BeHg3Te4 (P3m1) / SCAN0 / calculated min. direct gap: 0.937 eV
orthorhombic ZnBaO$_2$ (Cmcm, #63), -1% isotropic strain within the (001) plane / HSE / calculated min. direct gap: 3.986 eV / elastic strain energy: 2.047 meV/atom / mean biaxial stress (tension positive): -2.347 GPa
LiCu2BiS4 (I-42m) / HSE (remark: doubtful) / calculated min. direct gap: 0.251 eV
NiPtAg2O4 (P2/m) / DSH / calculated min. direct gap: 2.551 eV
full-Heusler Fe$_2$TiSi / HSE / calculated min. direct gap: 2.118 eV; vs expt.: Fe2TiSi (full Heusler L2_1, Fm-3m): band gap = 0.4 eV (film, 300 K, optical absorption)
rhombohedral ordered Ga$_{0.75}$Al$_{0.25}$P$_{0.75}$Sb$_{0.25}$ (R3m, #160), keeping the Ga$_3$AlP$_3$As lattice / HSE / calculated min. direct gap: 0.780 eV
trigonal Sr$_3$S$_2$Te (P$\bar{3}$m1, #164) / r²SCANh / calculated min. direct gap: 2.991 eV
orthorhombic TlKSeS (Ima2, #46), uniaxial ε_[010] = +2.25%, ε$_⊥$ = 0 / HSE / calculated min. direct gap: 2.124 eV
orthorhombic MoYN$_3$ (Ama2, #40) / HSEsol / calculated min. direct gap: 2.280 eV
rhombohedral TiAl$_2$MgO$_6$ (R3, #146) / DD-RSH-CAM / calculated min. direct gap: 7.349 eV
monoclinic HgPb$_5$Se$_6$ (C2/m, #12) / HISS+SOC / calculated min. direct gap: 0.763 eV
trigonal SnHf$_2$Pb$_3$O$_9$ (P3m1, #156), keeping the Pb$_3$Hf$_2$TiO$_9$ lattice / WC / calculated min. direct gap: 2.972 eV
tetragonal AlBN$_2$ (P$\bar{4}$m2, #115) / HSE / calculated min. direct gap: 4.408 eV
Pb5SSe2Te2 (R-3m) / SOGGA11-X / calculated min. direct gap: 2.202 eV
tetragonal Sc$_2$Ca$_3$O$_6$ (I4/mmm, #139), under 6 GPa pressure / HSE / calculated min. direct gap: 4.543 eV
tetragonal AgNaC$_2$ (P4/mmm, #123) / GGA-PBEsol / calculated min. direct gap: 1.587 eV